tin(IV) oxide [P6_222] | HSE06 hybrid DFT | calculated smallest direct gap 3.844 eV; vs observed: SnO2 (rutile, P42/mnm): band gap = 3.7 eV
V5Au7 [C2/m] | DFT (PBEsol) | density of states within about 0.4 eV of the Fermi level 1.013 states/eV per atom | spin polarisation near the Fermi level 14.16 % | largest spin moment on one atom 1.554 μB
Zr3Pt2Si4 [C2/m] | DFT (PBEsol) | reflectance at 589 nm 53.12 % | refractive index at 589 nm 3.418 | extinction coefficient at 589 nm 3.106 | refractive index at 193 nm 1.988 | extinction coefficient at 193 nm 2.417
NiZr4N5 [I4/m] | PBEsol+DMFT | calculated band gap 0.0 eV
scandium sesquiselenide [Fddd], -1% biaxial strain in the (001) plane | HSE06 hybrid DFT | longest distance from Se to its first shell of neighbours 2.730 Å | strain normal to the (001) plane 0.508 %
TiMo3 [Immm] | rSCAN | calculated band gap 0.0 eV
HfCoSi [R-3m] | r2SCAN meta-GGA | bulk modulus 157 GPa
NbAlCo [P6_3/mmc], on the lattice of NbRuCo | r2SCAN meta-GGA | elastic constant C33 339.2 GPa | elastic constant C44 85.58 GPa | largest spin moment on one atom 0.000 μB | Poisson's ratio (Hill average) 0.337 | longitudinal speed of sound in a polycrystal 6.700 km/s | transverse speed of sound in a polycrystal 3.321 km/s
Ca3Y3As2PS3 [Cm] | HSE06 hybrid DFT | calculated smallest direct gap 1.840 eV | hole mass (harmonic mean over directions) 0.406 m_e
D022 NbPd3, at 8 GPa | HSE06 hybrid DFT | calculated band gap 0.0 eV
YIn2AlN4 [I4/mmm] | SCAN+rVV10 | calculated smallest direct gap 1.025 eV
zinc germanium dinitride [R-3m] | r2SCAN meta-GGA (remark: doubtful: two programs disagree under PBEsol) | mean distance to the nearest neighbour 1.822 Å | lattice constant c 16.36 Å | mean distance from the Ge site to its 2 nearest neighbours 1.696 Å
niobium(IV) oxide [C2/m] | DFT (PBEsol) | volume 13 Å³/atom; vs observed: NbO2 (I41/a): volume = 11.59 Å³/atom (diffraction)
C12H12N2Te2 [P-1], at 6 GPa | r2SCAN+D3(BJ) | mean electron mass 0.74 m_e
NaLiZnS2 [P3m1] | r2SCAN meta-GGA | mean electron mass 0.23 m_e
K2HfPoO6 [Fm-3m] | SCAN | mean electron mass 0.33 m_e